First-principles data

MgSiO₃ [P2₁/c], biaxial ε_∥ = +3%, (100) plane; LDA; theoretical band gap: 4.6 eV; vs experimental value: unstrained MgSiO3 (enstatite, Pbca): band gap 8.8 eV (300 K, normal-incidence specular reflectance)
Ta₃NbW₂Ag₂ [Pmm2], 3 GPa; HSE12; density of states within about 0.2 eV of the Fermi level: 0.613 states/eV per atom
Cd₃Zn₅S₆Se₂ [P3m1]; Stillinger-Weber (force field); lowest optical phonon at the zone centre (negative if imaginary): 30.55 cm⁻¹
La₃RuSn [Pm3̄m]; PBEsol+DMFT; largest lasting moment of a d shell in the paramagnet: 0.050 μB; largest instantaneous moment of a d shell: 1.434 μB; mass enhancement of the quasiparticles: 1.013
RhPdNi2Sn2 [P4mm]; PET-OMat-S (machine-learned potential) (remark: without LO-TO splitting); top optical phonon: 238 cm-1
alpha-MoB₂, uniaxial [11̄00] strain of +0.5%; HISS; volume: 9 Å³/atom; vs experimental value: unstrained MoB2 (P6/mmm): volume 8.14 Å³/atom (diffraction)
MnCN₂ [P6̄m2]; PBEsol; energy of formation: 0.0 eV/atom
AuIn₂SnBi [P3m1], biaxial ε_∥ = +1.5%, (0001) plane; HSE06; density of states within about 0.2 eV of the Fermi level: 0.367 states/eV per atom